## KGeP (P63mc)
r2SCAN+rVV10 results
average volume per atom: 25 Å^3/atom

## barite-type barium selenate
r2SCANh results
average volume per atom: 16 Å^3/atom
measured: volume = 15.65 Å³/atom (diffraction)

## rock-salt titanium monoxide
r2SCAN+rVV10 results
average volume per atom: 10 Å^3/atom
measured: volume = 9.89 Å³/atom (diffraction)

## BaLiMg (P4₁22)
DFT (r2SCAN) results
average volume per atom: 35 Å^3/atom